Computed values

Bi3AlO6 (bismuth aluminum oxide) [Cmc2_1, orthorhombic] was studied in GW (G0W0 from r²SCAN), where its theoretical band-gap energy equals 4.0 eV. Within r2SCAN, NdNiSb2 (neodymium nickel antimonide) [P4/nmm, tetragonal] (remark: 4f levels left out) is found to have a theoretical band-gap energy of 0.0 eV. Within r2SCAN, CaAgZnGe2 (calcium silver zinc germanide) [I-4m2, tetragonal] is found to have a theoretical band-gap energy of 0.0 eV. orthorhombic HoCrO3 was studied in HSE06 (remark: 4f levels left out), where its theoretical band-gap energy equals 4.4 eV. As measured, HoCrO3 (Pnma) has a band gap of 3.26 eV (orthorhombic GdFeO3-type perovskite, powder, 300 K, UV-Vis-NIR absorption). Within r2SCAN, the Pd-Pt-Ag compound Pd2PtAg [Cmmm, orthorhombic] is found to have a theoretical band-gap energy of 0.0 eV. CrNi2Ir [Pmm2] was studied in r2SCAN, where its theoretical band-gap energy equals 0.0 eV. K3U3VSe8 (potassium uranium vanadium selenide) [R-3m, rhombohedral] was studied in r²SCAN+rVV10, where its theoretical band-gap energy equals 0.0 eV. LiCl2F8 [C2/c] was studied in HSE06, where its theoretical band-gap energy equals 0.0 eV. Ac2MgH8 [Imm2] was studied in HSE06, where its theoretical band-gap energy equals 2.9 eV. VMoO2 (vanadium molybdenum oxide) [Pc, monoclinic] was studied in GW (G0W0 from HSE06), where its theoretical band-gap energy equals 0.0 eV. the Fe-Co-Ir compound FeCo3Ir [C2/m, monoclinic] was studied in r2SCAN, where its theoretical band-gap energy equals 0.0 eV. Within r2SCAN, W3Si4 (tungsten silicide) [I4/mmm, tetragonal] is found to have a theoretical band-gap energy of 0.0 eV. (NH3OH)Cl [P2_1/c, monoclinic] was studied in HSE06, where its theoretical band-gap energy equals 7.1 eV. SrCuScTe3 (strontium copper scandium telluride) [Cmcm, orthorhombic] was studied in r²SCAN+rVV10, where its theoretical band-gap energy equals 0.5 eV. Within HSE06, C10H16BrN3 [Cc, monoclinic] is found to have a theoretical band-gap energy of 5.6 eV. Within HSE06, the La-Rh-Bi compound LaRhBi2 [P4/nmm, tetragonal] is found to have a theoretical band-gap energy of 0.0 eV. Within r2SCAN, the Sc-Ga compound ScGa7 [Fm-3m, cubic] is found to have a theoretical band-gap energy of 0.0 eV. Within HSE06, CsRb2Cl3 (cesium rubidium chloride) [Immm, orthorhombic] is found to have a theoretical band-gap energy of 6.2 eV. Within HSE06, K3Cu2FeCl9 (potassium copper iron chloride) [P-3m1, trigonal] is found to have a theoretical band-gap energy of 0.0 eV. Ti2I3Cl [Pmn21] was studied in r²SCAN+U+rVV10, where its theoretical band-gap energy equals 2.0 eV. Within HSE06, Sr3GaSb3 (strontium gallium antimonide) [P2_1/c, monoclinic] is found to have a theoretical band-gap energy of 0.8 eV. FeCo2Ni5 [Pbam] was studied in HSE06, where its theoretical band-gap energy equals 0.0 eV. Within HSE06, HP-Bi2O3 is found to have a theoretical band-gap energy of 2.6 eV. When Bi2O3 (α, monoclinic, P21/c) is measured, the band gap is 2.85 eV. GaPBr [R-3m, rhombohedral] was studied in HSE06, where its theoretical band-gap energy equals 1.5 eV.